Computed values

Crystal  Space group  Method  Remark  Result  experiment
Zr4SnGeC2  P-6m2  r2SCAN  -  E_f -0.89 eV atom⁻¹  -
Pu3ZnK2O12  P-1  r2SCAN+U  -  magnetic moment per atom 0.11 μB per atom  -
Pb2FeC6N6  P-3  r2SCAN+rVV10  -  Vzz(N) -4.84 ×10²¹ V/m²; EFG asymmetry parameter η at the N site 0.17; magnitude of CQ(N) 2.39 MHz; N NQR frequency ν_NQR (highest line) 1.90 MHz  -
Fe3Rh4Ir2  C2/m  r2SCAN  -  logarithmic volume derivative of the magnetic moment 0.76; bulk modulus B 242 GPa  -
BaUMoO6  C2/c  r2SCAN+U  -  4d orbital population per Mo atom (occupied states) 3.7; centroid of the occupied Mo 4d PDOS (E_VBM = 0) -3.76 eV; 2p orbital population per O atom (occupied states) 4.8; centroid of the occupied O 2p PDOS (E_VBM = 0) -3.64 eV  -
AlCr5  Cmmm  r2SCAN  -  real part of the dielectric constant at a wavelength of 633 nm 9.5; imaginary permittivity ε″ at 633 nm 24  -
CSO3ClF3  P21/c  r2SCAN+rVV10  -  electron effective mass m* 2.10 mₑ  -
GaAu8Ag4  Pmm2  r2SCAN  -  ρλ along the worst axis 20.2 ×10⁻¹⁶ Ω m²  -
AuPd3Ca4  Pmm2  r2SCAN  -  theoretical band gap in the presence of spin-orbit coupling 0.00 eV  -
Sr6Te3Se2S  C2/m  HSE06  -  theoretical electronic band gap 2.48 eV  -
wurtzite BeTe  -  r2SCAN  -  5s orbital population per Te atom (occupied states) 1.4; centroid of the occupied Te 5s PDOS (E_VBM = 0) -11.30 eV; 5p orbital population per Te atom (occupied states) 4.1; centroid of the occupied Te 5p PDOS (E_VBM = 0) -2.91 eV  -
Ag2KAsCl6  R3  HSE06  -  theoretical lowest direct bandgap 3.96 eV; theoretical band gap in the presence of spin-orbit coupling 3.88 eV  -
Pd2LaSi2  I4/mmm  r2SCAN  metallic, and in good metals electrons carry most of the heat  electronic thermal conductivity from the Wiedemann–Franz law at room temperature 42 W/mK; K/G 2.20; speed of sound (longitudinal) 5.29 km s⁻¹; transverse speed of sound 2.81 km s⁻¹; Debye sound velocity vD 3.14 km s⁻¹; ΘD 355 K; κL,min 0.87 W/mK  -
Au2Rh2Ca7  Imm2  r2SCAN  -  volume 26.5 Å³ per atom  -
NaAg5Cl6  C2/m  HSE06  -  theoretical lowest direct bandgap 2.82 eV; theoretical band gap in the presence of spin-orbit coupling 2.75 eV  -
CrCsH2F6  C2/c  r2SCAN+U+rVV10  -  me* at 7° from the ab-plane normal 9.4 mₑ; effective electron mass in the b direction 36 mₑ  -
Mn3Sb4N4H10O2S8  P-1  r2SCAN+rVV10  -  electron m* at 8° relative to the a axis 0.31 mₑ; electron effective mass at 13° from the normal to the ac plane 2.9 mₑ; electron effective mass perpendicular to the ab plane 41 mₑ  -
CaThSi2O7  C2  r2SCAN  -  2p orbital population per O atom (occupied states) 5.1; centroid of the occupied O 2p PDOS (E_VBM = 0) -2.01 eV  -
NiCeRbS3  Cmcm  HSE06  -  theoretical lowest direct bandgap 1.56 eV  -
NiFe3V12  Pmmm  r2SCAN  metallic, and in good metals electrons carry most of the heat  K/G 1.80; speed of sound (longitudinal) 6.64 km s⁻¹; transverse speed of sound 3.75 km s⁻¹; Debye sound velocity vD 4.17 km s⁻¹; ΘD 535 K; κL,min 1.5 W/mK  -
InZnCl3  Cc  r2SCAN+rVV10  -  volume 27.6 Å³ per atom  -
GaAuSr2N  P21/m  r2SCAN  -  CIE L* 64; a* 8; b* 4; CIELAB chroma C* 9  -
LiSO3Br  C2/m  r2SCAN+rVV10  -  effective mass of holes in the b direction 1.1 mₑ; hole effective mass perpendicular to the ab plane 8.4 mₑ; hole effective mass along the a axis 32 mₑ  -
GaPd4Mg3  I4/mmm  r2SCAN  -  electronic density of states at the Fermi level N(EF) 0.40 per eV per atom  -
Cu9SrGe4  I4/mcm  r2SCAN  -  unscreened Drude plasma energy 3.40 eV; smallest principal Drude plasma energy ħω_p 3.20 eV; lowest plasmon energy ħω_pl 15.55 eV; localized surface plasmon resonance quality factor −ε1/ε2 at 633 nm 0.27; solar absorptance αs (opaque) 37 %; visible light transmission (VLT) through a 10 nm film 19 %  -
AlAgTa  P21/m  r2SCAN  -  E_f -0.14 eV atom⁻¹  -
Al5In3Ba2  P-4m2  r2SCAN  -  volume-normalised absorption cross-section of a small spherical particle in water over 400–700 nm 11 μm²/μm³; volume-normalised absorption cross-section of a small spherical particle in water over 700–1350 nm 4.3 μm²/μm³  -
InPd6Y  P4/mmm  r2SCAN  -  Pd–In nearest-neighbor distance 2.82 Å; nearest-neighbour spacing d(Pd–Pd) 2.82 Å; Y–Pd nearest-neighbor distance 2.87 Å  -
BaSr5S6  C2/m  r2SCAN+rVV10  -  5p orbital population per Ba atom (occupied states) 6.0; centroid of the occupied Ba 5p PDOS (E_VBM = 0) -11.38 eV; 3p orbital population per S atom (occupied states) 5.5; centroid of the occupied S 3p PDOS (E_VBM = 0) -1.02 eV  -
SnFeMgF6  C2  r2SCAN+U shifted to the HSE06 gap  -  n(0) 1.64; high-frequency dielectric constant 2.67; 589 nm refractive index 1.67; Δn (long-wavelength limit) 0.008; Δn at 589 nm 0.010; Abbe number 27  -
La5Ge3F  I4/mcm  r2SCAN  -  Bader partial charge averaged over La sites 1.27 e; Bader partial charge averaged over Ge sites -1.83 e; Bader partial charge averaged over F sites -0.88 e  -
C3H6Cl4CuN2O  P21/c  r2SCAN+rVV10  -  volume 12.8 Å³ per atom  volume = 13.40 Å³/atom (diffraction)